HSE06 hybrid DFT gives Co4Pt (space group I4/m) (remark: doubtful: it includes the strain energy of another functional's geometry) a ΔH_f of -0.2 eV/atom.
vdW-DF3-opt1 predicts that PdZn5 (space group Amm2) (remark: doubtful: it includes the strain energy of another functional's geometry) has a ΔH_f of -0.2 eV/atom.
MS-PBEl predicts that IrCo₂Pt (space group P4/nmm, No. 129) (remark: doubtful: it includes the strain energy of another functional's geometry) has a ΔH_f of 0.0 eV/atom.
HSE06 hybrid DFT gives HfNb₂TiO₈ (space group Cmm2, No. 35) (remark: doubtful: it includes the strain energy of another functional's geometry) a ΔH_f of -3.0 eV/atom.
PET-OMat-S (machine-learned potential) gives SrY₂Te₄ (space group Cmcm, No. 63) a ΔH_f of -1.5 eV/atom.
MACE-MPA-0 (machine-learned potential) gives RbTlLiMnH₆ (space group P3m1, No. 156) a ΔH_f of -0.1 eV/atom.
PET-MAD-S 1.6 (machine-learned potential) gives Ba₂Pt₂Al₃ (space group C2/m, No. 12) a ΔH_f of -0.9 eV/atom.
HSE06+D3(BJ) predicts that a free-standing 2D crystal of NbSn₂S₆ (space group R-3, No. 148) (1 ML) (remark: doubtful: it includes the strain energy of another functional's geometry) has a ΔH_f of -0.6 eV/atom.
MACE-MPA-0 (machine-learned potential) gives Li₈Be₄SnGe₃ (space group P-43m, No. 215) a ΔH_f of -0.2 eV/atom.
PET-OMAD-S (machine-learned potential) gives CaPdCuGa (space group R3m) a ΔH_f of -0.5 eV/atom.
HSE06 hybrid DFT gives Ru6Pt (space group P-3m1) a ΔH_f of 0.0 eV/atom.
DFT (PBEsol) predicts that BiPTe (space group Pnma) has a ΔH_f of 0.1 eV/atom.
PET-OMat-S (machine-learned potential) predicts that Sc₄Te₃Se (space group Pm-3m, No. 221) has a ΔH_f of -1.2 eV/atom.
MS2 gives Sc₂Pt₁₀SbAs (space group I4/mmm, No. 139) (remark: doubtful: it includes the strain energy of another functional's geometry) a ΔH_f of -0.7 eV/atom.
r2SCAN-L predicts that Nb₅Mo₄Al (space group P4/mmm, No. 123) (remark: doubtful: it includes the strain energy of another functional's geometry) has a ΔH_f of -0.2 eV/atom.
HSE06 hybrid DFT gives LaBiO₂Se (space group P2₁/m, No. 11) a ΔH_f of -2.1 eV/atom.
SevenNet-l3i5 (machine-learned potential) predicts that FePb₂ (space group I4/mcm, No. 140) has a ΔH_f of 0.3 eV/atom.
DFT-LDA gives NiYb (space group Pnma) (remark: doubtful: it includes the strain energy of another functional's geometry) a ΔH_f of -0.3 eV/atom. As measured, it has a formation enthalpy of -0.2902 eV/atom (direct reaction calorimetry).
HSE06 hybrid DFT predicts that SnSiCo6Ge4 (space group P6/mmm) (remark: doubtful: it includes the strain energy of another functional's geometry) has a ΔH_f of 0.0 eV/atom.
SevenNet-l3i5 (machine-learned potential) predicts that a sheet of NbF4 (space group I4/mmm) (1 layer) (remark: doubtful: it includes the strain energy of another functional's geometry) has a ΔH_f of -2.8 eV/atom.
r2SCAN+D3(BJ) predicts that NbSe2IBr (space group P-1) has a ΔH_f of -0.9 eV/atom.
PET-OMat-S (machine-learned potential) gives BaSr₃Ir₄ (space group Pm, No. 6) a ΔH_f of -0.2 eV/atom.
HSE06 hybrid DFT predicts that In₂Ga₃P₅ (space group C2, No. 5) (remark: doubtful: it includes the strain energy of another functional's geometry) has a ΔH_f of -0.4 eV/atom.
rVV10 predicts that GeS (space group P6₃mc, No. 186) has a ΔH_f of -0.4 eV/atom. As measured, GeS (orthorhombic, Pnma) has a formation enthalpy of -69 kJ/mol, or -0.358 eV/atom.